{"compound": "W2MoO9", "space_group": "P-3m1", "system": "+3% uniaxial strain along [0001]", "method": "SevenNet-l3i5 (machine-learned potential)", "volume [Å³ per atom]": 14}
{"compound": "As2AlB3N6", "space_group": "#156", "system": "external pressure of 1 GPa", "method": "rev-vdW-DF2", "volume [Å³ per atom]": 11}
{"compound": "ZnTe2O5", "space_group": "Pbcn", "method": "MACE-MPA-0 (machine-learned potential)", "volume [Å³ per atom]": 15}
{"compound": "Cs2AuAsF6", "space_group": "Fm-3m", "method": "DFT (PBEsol)", "volume [Å³ per atom]": 18}
{"compound": "B2 AuMg", "space_group": "#221", "system": "external pressure of 15 GPa", "observed": "AuMg (Pm-3m) at ambient pressure: volume = 17.48 Å³/atom (diffraction)", "method": "AM05", "volume [Å³ per atom]": 15}
{"compound": "Zr3TiO8", "space_group": "P-4m2", "system": "at 2.5 GPa", "method": "revPBE", "volume [Å³ per atom]": 11}
{"compound": "AlCu3Ag4", "space_group": "#25", "system": "under biaxial strain of +1% in the (100) plane", "method": "DFT-LDA", "volume [Å³ per atom]": 14}
{"compound": "kesterite CZTS", "system": "under biaxial strain of +1% in the (001) plane", "observed": "unstrained Cu2ZnSnS4 (I-4): volume = 20.02 Å³/atom (293 K, diffraction)", "method": "PBE+D3(BJ)", "volume [Å³ per atom]": 20}
{"compound": "GaIn2N3", "space_group": "#8", "method": "PET-OMat-S (machine-learned potential)", "volume [Å³ per atom]": 15}
{"compound": "Ga2Zn2S5", "space_group": "#164", "method": "PET-OMat-S+D3(BJ) (machine-learned potential)", "volume [Å³ per atom]": 18}
{"compound": "L10 GaMn", "space_group": "#123", "method": "DFT-LDA", "volume [Å³ per atom]": 12}
{"compound": "TaNbC2", "space_group": "R-3m", "method": "DFT (PBE)", "volume [Å³ per atom]": 11}